Task: estimate the r2SCAN+rVV10 result for tetragonal CaPd2CuAs [P4/nmm, no. 129].
Answer: volume per atom 17.6 Å³/atom

Q: What does r2SCAN give for 2H epsilon-gallium selenide?
A: The volume per atom is 25.7 Å³/atom.
As measured, GaSe (P-6m2) has a volume of 24.14 Å³/atom (diffraction).

Task: estimate the r2SCAN+U result for triclinic Li2Ni2MoO5 [P-1, no. 2].
Answer: volume per atom 9.3 Å³/atom

Task: estimate the PBEsol result for cubic SrBe3P3 [Pm-3n, no. 223].
Answer: volume per atom 16.1 Å³/atom

Q: What does r2SCAN+rVV10 give for triclinic Sc2Ta4O2Se11 [P-1, no. 2]?
A: The volume per atom is 23.2 Å³/atom.

Q: What does r2SCAN give for monoclinic LaSbO3 [P21/c, no. 14]?
A: The volume per atom is 18.6 Å³/atom.

Task: estimate the r2SCAN result for Nb2MoAu2 [I4/mmm].
Answer: volume per atom 17.1 Å³/atom

Task: estimate the r2SCAN result for rhombohedral SrSn2As2 [R-3m, no. 166].
Answer: volume per atom 28.0 Å³/atom
Measurements on it find a volume of 27.27 Å³/atom (diffraction).

Q: What does r2SCAN give for SrC4O4 [P4/m]?
A: The volume per atom is 13.2 Å³/atom.

Q: What does PBE give for monoclinic K2VMo5S6 [Pm, no. 6]?
A: The volume per atom is 22.0 Å³/atom.

Q: What does r2SCAN give for Li2CaSi3 [P2/c]?
A: The volume per atom is 17.5 Å³/atom.

Q: What does HSE06+D3 give for tetragonal Cd2SBr2 [I-4m2, no. 119]?
A: The volume per atom is 29.1 Å³/atom.

Q: What does r2SCAN+rVV10 give for KNa4H4F [I4/m]?
A: The volume per atom is 14.9 Å³/atom.

Task: estimate the r2SCAN result for tetragonal Sr2ZrGeO6 [I4/m, no. 87].
Answer: volume per atom 12.4 Å³/atom

Task: estimate the r2SCAN result for rhombohedral CdSnS2 [R-3m, no. 166].
Answer: volume per atom 22.5 Å³/atom

Task: estimate the r2SCAN result for M′-samarium tantalate.
Answer: volume per atom 12.8 Å³/atom

Task: estimate the r2SCAN+rVV10 result for CsPd5AlTe2 [P4/mmm].
Answer: volume per atom 22.0 Å³/atom

Q: What does PBEsol give for tetragonal Y3Au2 [P4/mbm, no. 127]?
A: The volume per atom is 24.4 Å³/atom.
In the lab, Y3Au2 (P4/mbm) shows a volume of 25.38 Å³/atom (293 K, diffraction).

Q: What does r2SCAN+rVV10 give for rhombohedral Li3BiTe3 [R-3, no. 148]?
A: The volume per atom is 28.6 Å³/atom.

Q: What does r2SCAN give for hexagonal K2Mg3AgSb3 [P-6, no. 174]?
A: The volume per atom is 28.1 Å³/atom.

Task: estimate the r2SCAN result for Li4ZnO3 [Imm2].
Answer: volume per atom 9.3 Å³/atom

Q: What does r2SCAN+rVV10 give for (H3O)BF4 [R3]?
A: The volume per atom is 11.0 Å³/atom.
Experimentally, (H3O)BF4 (P-1) has a volume of 9.84 Å³/atom (diffraction).

Q: What does r2SCAN+rVV10 give for monoclinic Na4Hf3Se14 [C2/c, no. 15]?
A: The volume per atom is 26.6 Å³/atom.

Task: estimate the r2SCAN result for Li8BaPd [Fm-3m].
Answer: volume per atom 25.5 Å³/atom

Q: What does r2SCAN+rVV10 give for orthorhombic Pb2GeCl6 [P212121, no. 19]?
A: The volume per atom is 25.5 Å³/atom.

Task: estimate the r2SCAN result for tetragonal RbBa2Nb3O10 [P4/mmm, no. 123].
Answer: volume per atom 15.4 Å³/atom

Task: estimate the r2SCAN result for RbScSe2 [R-3m].
Answer: volume per atom 27.6 Å³/atom

Task: estimate the r2SCAN result for Li2Tm3PS4 [R-3m].
Answer: volume per atom 20.1 Å³/atom

Q: What does PBE0 give for Th2Si(P2O7)3 [P21/m]?
A: The volume per atom is 15.5 Å³/atom.

Q: What does r2SCAN give for Rh2ZnH2 [I4/mmm]?
A: The volume per atom is 9.4 Å³/atom.

Task: estimate the r2SCAN+rVV10 result for orthorhombic Na2CuAs [Cmcm, no. 63].
Answer: volume per atom 20.4 Å³/atom

Task: estimate the HSE06+D3 result for triclinic MoTeBr [P-1, no. 2].
Answer: volume per atom 23.1 Å³/atom